First-principles data

AlTlS2 (#62) was studied in r²SCAN+rVV10, where its density equals 4.97 g/cc and its cohesive energy equals 4.06 eV per atom.

Within r2SCAN, CaBaAs2O7 (#2) is found to have a density of 4.41 g/cc, a decomposition energy (negative if stable) of -6 meV/atom and a cohesive energy of 4.99 eV per atom.

Within r2SCAN, Zr2La2O7 pyrochlore is found to have a mean atomic volume of 14 Å³ per atom. In experiments on Zr2La2O7 (Fd-3m), the volume is 14.26 Å³/atom (diffraction).

Within Boltzmann equation in r²SCAN, NaLaZr2O6 (Pmc21) (temperature: 300) is found to have an average κL (r2SCAN, 300 K) of 3.08 W/mK, a minimum over directions of the lattice thermal conductivity κl at 300 K from r2SCAN Boltzmann transport of 2.55 W/mK, a κL,max/κL,min at 300 K (r2SCAN, BTE) of 1.32, a ⟨Γ/ω⟩ (phonon BTE, r2SCAN, 300 K) of 3.7 % and an off-diagonal fraction κOD/κL at 300 K (BTE, r2SCAN) of 20 %.